Simulation summary

DD-r2SCANH run on zincblende AlP [F-43m], uniaxial ε_[110] = +2%, ε_⊥ = 0 finished: calculated direct band gap = 4.267 eV [lab value: unstrained AlP (F-43m): smallest direct gap 3.62 eV (experimental value from Madelung's handbook)]
r2SCAN run on CdZn5S3Te3 [P3m1], with the lattice vectors of MgZn5S3Te3 finished: calculated direct band gap = 0.173 eV
HISS run on Sc4Ga3N7 (scandium gallium nitride) [Immm], with the lattice vectors of Sc4In3N7 finished: calculated direct band gap = 2.878 eV
HSE06 run on monoclinic In2Ge2O7, +0.5% (001) biaxial strain finished: calculated direct band gap = 3.845 eV [lab value: unstrained In2Ge2O7 (C2/m): band gap 4.43 eV]
RS-DDH run on CdGa2Se4 [P-42m] finished: calculated direct band gap = 2.082 eV [lab value: CdGa2Se4 (thiogallate, I-4): smallest direct gap 2.32 eV (300 K, allowed transition, optical)]
HSE06 run on GaAlSb2 (gallium aluminum antimonide) [P3m1], +2% [0001] uniaxial strain finished: calculated direct band gap = 0.794 eV, E(ε) − E(0) = 3.973 meV/atom, uniaxial stress (+ tensile, − compressive) = 2.163 GPa
r2SCAN run on N2H8AtCl [F-43m], at 6 GPa finished: calculated direct band gap = 4.871 eV
BEEF-vdW run on Al6P5As [P3m1] finished: calculated direct band gap = 2.403 eV
EV93 run on rocksaline MgMoN2, uniaxial ε_[11-20] = +1.6%, ε_⊥ = 0 finished: calculated direct band gap = 1.566 eV
RS-DDH run on Mg4AsPN6 [Cm] finished: calculated direct band gap = 5.662 eV
HSEsol run on TeO3 [R-3c], P = 8 GPa finished: calculated direct band gap = 3.300 eV
PBEsol run on zincblende ZnSe [F-43m], shear strain of +3.6% between the [110] and [001] directions finished: calculated direct band gap = 1.125 eV [lab value: unstrained ZnSe (sphalerite, F-43m): band gap 2.58 eV (at Γ)]